C2As2Te, sheet | LDA | electronic DOS in a window of about ±0.4 eV centered on the Fermi energy: 0.232 states/eV per atom
α-Ta5Si3 in I4/mcm, Sb substituting for Si (9-fold site), 8.33% Sb | PBEsol | electronic DOS in a window of about ±0.4 eV centered on the Fermi energy: 0.396 states/eV per atom
potassium hexafluoroplatinate(IV) in P-3, neutral interstitial F (F<sub>i</sub>), 27-atom supercell, referenced to the pure elements | WC (remark: doubtful: it includes the strain energy of another functional's geometry) | formation enthalpy: 0.6 eV
BaScGa8 in C2/m, (010) surface, 4.6 Å film | rev-vdW-DF2 (remark: doubtful) | electronic DOS in a window of about ±0.2 eV centered on the Fermi energy: 0.508 states/eV per atom
ordered Hf<sub>0.5</sub>Zr<sub>0.5</sub>SiO<sub>4</sub> in I-4m2 | LDA | frequency of the highest optical mode at Γ in the computed cell: 1029 cm⁻¹ | mixing energy relative to ZrSiO<sub>4</sub> and HfSiO<sub>4</sub> in the I41/amd structure: 0.225 meV/atom
sinoite (disilicon dinitride oxide), Ge dopant on a Si site (GeSi), sublattice concentration 1/12 | r²SCAN | unit-cell parameter a: 8.927 Å | length of lattice vector b: 5.522 Å | c: 4.878 Å | average nearest-neighbor distance at the 4-coordinate dopant site: 1.799 Å | atomic volume change ΔΩ/Ω<sub>0</sub>: 1.267 %
YLa<sub>5</sub>O<sub>9</sub> in P3m1, Ba dopant on a La site (BaLa) (site 4 of 5), sublattice concentration 1/15 | PBE | unit-cell parameter a: 3.920 Å | c: 18.52 Å | average nearest-neighbor distance at the 4-coordinate dopant site: 2.582 Å | atomic volume change ΔΩ/Ω<sub>0</sub>: 1.352 %
RuNbO4 in Cmmm, N substituting for O (next to 2 Nb and 1 Ru), 1 in 16 | PBEsol | electronic DOS in a window of about ±0.4 eV centered on the Fermi energy: 0.629 states/eV per atom
TiMnIr2Br12 in C2 | vdW-DF-cx | m<sub>h</sub>* (harmonic average over directions): 1.472 mₑ | highest spin magnetic moment among all atomic sites: 4.335 μB | mixing energy relative to TiIrBr<sub>6</sub> and MnIrBr<sub>6</sub> in the C2/c structure: -32.91 meV/atom
tetragonal hafnia, (100) slab, 8.8-Å-thick slab | PBE | ionization potential: 5.2 eV
ordered CdAs<sub>1.5</sub>P<sub>0.5</sub> in C2 | PBEsol | Hill-averaged shear modulus G<sub>H</sub>: 22.18 GPa | Hill-averaged Young's modulus: 57.38 GPa | frequency of the highest optical mode at Γ in the computed cell: 361.0 cm⁻¹ | mixing energy relative to CdAs<sub>2</sub> and CdP<sub>2</sub> in the I4122 structure: 9.918 meV/atom | Poisson's ratio (Voigt–Reuss–Hill average): 0.294 | v<sub>L</sub> (polycrystal): 3.684 km/s
Li4Zn4As3P in P-43m | PBE | m<sub>h</sub>* (harmonic average over directions): 0.136 mₑ | mixing energy relative to LiZnP and LiZnAs in the F-43m structure: 3.697 meV/atom
germanium disulfide in I-42d, neutral Ge vacancy (VGe), Ge-rich case, periodic cell with 24 atoms | PBE | formation enthalpy: 3.2 eV
Pt2GeSi in P21/m, (010) surface, 7.4 Å film | PBE | average nearest-neighbour interatomic distance: 2.416 Å | film thickness measured between the outermost atomic centers: 5.967 Å | separation of the closest pair of atoms: 2.366 Å
ordered HfPtS<sub>3.5</sub>Se<sub>0.5</sub> in P1, neutral S vacancy (VS) (site 3 of 7), 24-atom supercell, referenced to the pure elements | MACE-MPA-0+D3(BJ) (machine-learned potential) | formation enthalpy: 2.0 eV
AlZr<sub>2</sub>C MAX phase in P6<sub>3</sub>/mmc | LDA | electronic DOS in a window of about ±0.4 eV centered on the Fermi energy: 0.405 states/eV per atom
TaTi3Si2Ge2 in Pmmm, neutral Ti-on-Ta antisite, 32-atom cell, from the pure elements | PET-MAD-S 1.6 (machine-learned potential) | formation enthalpy: -0.9 eV
Ca2CuO3 in Immm, (001) surface, 6.0 Å film | LDA+U | vacuum work function: 3.2 eV
ordered Cd<sub>0.5</sub>Mg<sub>0.25</sub>Zn<sub>0.25</sub>Te in I-4, Al dopant on a Cd site (AlCd) (site 2 of 2), sublattice concentration 1/8 | HSE06 (remark: doubtful) | net spin magnetization integrated over the cell: 1 μB
Sn<sub>3</sub>S<sub>4</sub>Se<sub>2</sub> in Cm | PBE+D3(BJ) | unit-cell parameter a: 19.34 Å | length of lattice vector b: 3.727 Å | c: 5.884 Å | crystallographic density D<sub>x</sub>: 5.030 g/cc | average nearest-neighbour interatomic distance: 2.614 Å | ∠(a, c) of the conventional cell: 90.03 deg
Pd<sub>3</sub>P in Pnma | PW91 | calculated band-gap energy: 0.0 eV [observed: band gap 0 eV (Fe3C type, oP16, a metal, no gap)]
Nb2CN in Imm2 | PBE | electronic DOS in a window of about ±0.2 eV centered on the Fermi energy: 0.519 states/eV per atom | ⟨v<sub>F</sub>⟩: 3.389 10⁵ m/s
ordered CuS<sub>0.5</sub>Se<sub>0.5</sub> in P3m1 | PBEsol | unit-cell parameter a: 3.796 Å | c: 16.82 Å
SnZrS<sub>2</sub>Se<sub>2</sub> in Pm, nanosheet, 2-layer stack | LDA (remark: doubtful) | vacuum work function: 6.3 eV
YLaO<sub>2</sub>I<sub>2</sub> in Imma | vdW-DF-cx | volume: 25 Å³ per atom
As2Te3 in C2/m, sheet, 1 layer | HSE06 | ionization potential: 5.1 eV
cubic indium phosphide in F-43m, (110) slab, 12.6-Å-thick slab | PBE | conduction band minimum below the vacuum level: 4.2 eV [observed: electron affinity 4.4 eV ((110) face, derived from the photoelectric threshold)]
Hf<sub>2</sub>PSe<sub>2</sub>Cl, nanosheet | PBE | calculated band-gap energy: 0.0 eV
Ga8Te4Se3S in P3m1 | r2SCAN+rVV10 (remark: doubtful: it includes the strain energy of another functional's geometry) | formation energy: -0.5 eV per atom
GaIn<sub>2</sub>As<sub>3</sub> in P3m1, (11-20) slab, 10.7-Å-thick slab | MACE-MPA-0 (machine-learned potential) | γ<sub>surf</sub>: 0.5 J m-2
GeSc<sub>2</sub>SeTe<sub>3</sub> in Imm2, (100) slab, 8.7-Å-thick slab | HSE06 | ionization potential: 5.0 eV
AlScInYN<sub>4</sub> in Cm, (010) slab, 8.8-Å-thick slab | LDA (remark: doubtful: it includes the strain energy of another functional's geometry) | γ<sub>surf</sub>: 1.3 J m-2